Calculated properties

AuCoO2 (space group R-3m)
functional: PET-OMAD-S (machine-learned potential)
V/N: 10.7 A^3/atom

Mg3BeSeTe3 (space group Pmm2)
functional: r2SCAN meta-GGA
V/N: 28.9 A^3/atom

copper zinc tin sulphide (space group I-42m)
functional: HSE06 hybrid DFT
V/N: 20.2 A^3/atom
observed: Cu2ZnSnS4 (I-4): volume = 20.02 Å³/atom (293 K, diffraction)

Sn3InN (space group Pm-3m)
functional: HISS
V/N: 21.8 A^3/atom